Calculated properties

## La2GdN3 (space group P-3m1)
r²SCAN results
site magnetic moment (max.): 6.94 μ_B
magnetic polarization J: 0.78 T
energy of the lowest non-ferromagnetic order relative to the ferromagnetic state: 0.0 meV per magnetic atom

## Mn(AsF6)F2 (space group C2)
r²SCAN+U results
site magnetic moment (max.): 3.13 μ_B
magnetic polarization J: 0.00 T
energy of the lowest non-ferromagnetic order relative to the ferromagnetic state: -1 meV per magnetic atom

## La3Mn4Sn4 (space group Immm)
r²SCAN results
site magnetic moment (max.): 4.05 μ_B
magnetic polarization J: 0.00 T
Fermi-level spin polarization magnitude: 0.0 %
energy of the lowest non-ferromagnetic order relative to the ferromagnetic state: -109 meV per magnetic atom

## U6Co9B4 (space group P6/mmm)
r²SCAN results
site magnetic moment (max.): 1.60 μ_B
magnetic polarization J: 0.21 T
Fermi-level spin polarization magnitude: 39 %
energy of the lowest non-ferromagnetic order relative to the ferromagnetic state: -30 meV per magnetic atom

## BaRuO4 (space group Cc)
r²SCAN results
site magnetic moment (max.): 0.77 μ_B
magnetic polarization J: 0.00 T
energy of the lowest non-ferromagnetic order relative to the ferromagnetic state: -19 meV per magnetic atom

## Mg2ZnMn3O8 (space group C2/m)
r²SCAN results
remark: the magnetic order is undecided
site magnetic moment (max.): 3.28 μ_B
magnetic polarization J: 0.00 T
energy of the lowest non-ferromagnetic order relative to the ferromagnetic state: -0.6 meV per magnetic atom

## CsGdSnS4 (space group P21)
r²SCAN+rVV10 results
site magnetic moment (max.): 6.98 μ_B
magnetic polarization J: 0.00 T
energy of the lowest non-ferromagnetic order relative to the ferromagnetic state: 0.0 meV per magnetic atom

## K2MnBr6 (space group Fm-3m)
r²SCAN+rVV10 results
site magnetic moment (max.): 3.15 μ_B
magnetic polarization J: 0.00 T
energy of the lowest non-ferromagnetic order relative to the ferromagnetic state: -6.8 meV per magnetic atom

## V4Co2Ni3Si3 (space group Amm2)
r²SCAN results
site magnetic moment (max.): 1.40 μ_B
magnetic polarization J: 0.11 T
Fermi-level spin polarization magnitude: 25 %
energy of the lowest non-ferromagnetic order relative to the ferromagnetic state: -31 meV per magnetic atom

## TiCrBe4 (space group P-3m1)
r²SCAN results
site magnetic moment (max.): 2.75 μ_B
magnetic polarization J: 0.00 T
Fermi-level spin polarization magnitude: 0.0 %
energy of the lowest non-ferromagnetic order relative to the ferromagnetic state: -174 meV per magnetic atom

## Rb3Fe4Cl12 (space group R-3)
r²SCAN+U+rVV10 results
site magnetic moment (max.): 4.01 μ_B
magnetic polarization J: 0.00 T
energy of the lowest non-ferromagnetic order relative to the ferromagnetic state: -107 meV per magnetic atom

## FeVO3 (space group P-1)
r²SCAN+U results
site magnetic moment (max.): 3.70 μ_B
magnetic polarization J: 0.00 T
energy of the lowest non-ferromagnetic order relative to the ferromagnetic state: -152 meV per magnetic atom
experiment: FeVO3 (phase not stated): saturation moment per atom = 0.03 μB (4.2 K, at 11 kG, weak net moment, vibrating coil magnetometer)

## MgMn2As2 (space group P-3m1)
r²SCAN+rVV10 results
site magnetic moment (max.): 3.97 μ_B
magnetic polarization J: 0.00 T
energy of the lowest non-ferromagnetic order relative to the ferromagnetic state: -355 meV per magnetic atom

## Mg2NiIrO6 (space group R3)
r²SCAN results
site magnetic moment (max.): 1.30 μ_B
magnetic polarization J: 0.12 T

## Ce3Co7P5 (space group I-4m2)
PBE results
site magnetic moment (max.): 1.63 μ_B
magnetic polarization J: 0.29 T
Fermi-level spin polarization magnitude: 13 %
energy of the lowest non-ferromagnetic order relative to the ferromagnetic state: 1 meV per magnetic atom

## Ba2MnSbO6 (space group R-3m)
PBE+U results
site magnetic moment (max.): 4.20 μ_B
magnetic polarization J: 0.00 T
energy of the lowest non-ferromagnetic order relative to the ferromagnetic state: -15 meV per magnetic atom

## LiUOsO6 (space group R3)
r²SCAN results
site magnetic moment (max.): 1.21 μ_B
magnetic polarization J: 0.00 T
energy of the lowest non-ferromagnetic order relative to the ferromagnetic state: -67.6 meV per magnetic atom

## CoOsS4 (space group P21/c)
r²SCAN results
site magnetic moment (max.): 1.18 μ_B
magnetic polarization J: 0.13 T
Fermi-level spin polarization magnitude: 97 %
energy of the lowest non-ferromagnetic order relative to the ferromagnetic state: 28 meV per magnetic atom

## ScFe2Co3 (space group P6/mmm)
r²SCAN results
site magnetic moment (max.): 2.80 μ_B
magnetic polarization J: 1.39 T
Fermi-level spin polarization magnitude: 48 %
energy of the lowest non-ferromagnetic order relative to the ferromagnetic state: 163 meV per magnetic atom

## CoF4 (space group I41md)
HSE06 results
site magnetic moment (max.): 0.79 μ_B
magnetic polarization J: 0.00 T
energy of the lowest non-ferromagnetic order relative to the ferromagnetic state: 0.0 meV per magnetic atom

## K3YIr2O9 (space group P-6m2)
r²SCAN results
site magnetic moment (max.): 0.94 μ_B
magnetic polarization J: 0.00 T
energy of the lowest non-ferromagnetic order relative to the ferromagnetic state: -191 meV per magnetic atom

## CuFe4S4 (space group Pmmn)
r²SCAN+rVV10 results
site magnetic moment (max.): 3.00 μ_B
magnetic polarization J: 0.00 T
energy of the lowest non-ferromagnetic order relative to the ferromagnetic state: -184 meV per magnetic atom

## Sr2MgReO6 (space group I4/m)
r²SCAN results
site magnetic moment (max.): 0.46 μ_B
magnetic polarization J: 0.10 T
Fermi-level spin polarization magnitude: 100 %

## CsCuNpSe2S (space group Cmcm)
r²SCAN results
site magnetic moment (max.): 3.03 μ_B
magnetic polarization J: 0.21 T
energy of the lowest non-ferromagnetic order relative to the ferromagnetic state: 0.0 meV per magnetic atom

## NaCu6O8 (space group Fm-3m)
r²SCAN results
site magnetic moment (max.): 0.32 μ_B
magnetic polarization J: 0.19 T
Fermi-level spin polarization magnitude: 68 %
energy of the lowest non-ferromagnetic order relative to the ferromagnetic state: 5.3 meV per magnetic atom

## Li2CoCl4 (space group Fd-3m)
r²SCAN+U results
site magnetic moment (max.): 2.61 μ_B
magnetic polarization J: 0.00 T
energy of the lowest non-ferromagnetic order relative to the ferromagnetic state: -2 meV per magnetic atom
experiment: Li2CoCl4 (Cmmm): saturation moment per atom = 0.34 μB (powder, in a saturating field, 2.5 K, SQUID magnetisation at 70 kOe); Li2CoCl4 (low temperature orthorhombic, Cmmm): ordered moment = 2.19 μB (for Co, 3.5 K, neutron powder diffraction)

## Ge3VO8 (space group Pmmm)
r²SCAN results
site magnetic moment (max.): 0.76 μ_B
magnetic polarization J: 0.00 T
energy of the lowest non-ferromagnetic order relative to the ferromagnetic state: -24 meV per magnetic atom

## Cs4Mn3F12 (space group Cmmm)
r²SCAN+U results
remark: the magnetic order is undecided
site magnetic moment (max.): 4.21 μ_B
magnetic polarization J: 0.00 T

## Gd4CON2 (space group R-3m)
r²SCAN results
remark: the magnetic order is undecided
site magnetic moment (max.): 6.94 μ_B
magnetic polarization J: 0.00 T
Fermi-level spin polarization magnitude: 0.0 %
energy of the lowest non-ferromagnetic order relative to the ferromagnetic state: -3 meV per magnetic atom

## BaF (space group Fm-3m)
PBE results
site magnetic moment (max.): 0.13 μ_B
magnetic polarization J: 0.16 T
Fermi-level spin polarization magnitude: 40 %
energy of the lowest non-ferromagnetic order relative to the ferromagnetic state: 39 meV per magnetic atom

## Li2PaAs2 (space group P-3m1)
r²SCAN results
remark: the magnetic order is undecided
site magnetic moment (max.): 0.92 μ_B
magnetic polarization J: 0.00 T
energy of the lowest non-ferromagnetic order relative to the ferromagnetic state: -0.7 meV per magnetic atom

## K2NiCoCl6 (space group P2_1/c)
r²SCAN+U+rVV10 results
site magnetic moment (max.): 2.64 μ_B
magnetic polarization J: 0.00 T
energy of the lowest non-ferromagnetic order relative to the ferromagnetic state: -86 meV per magnetic atom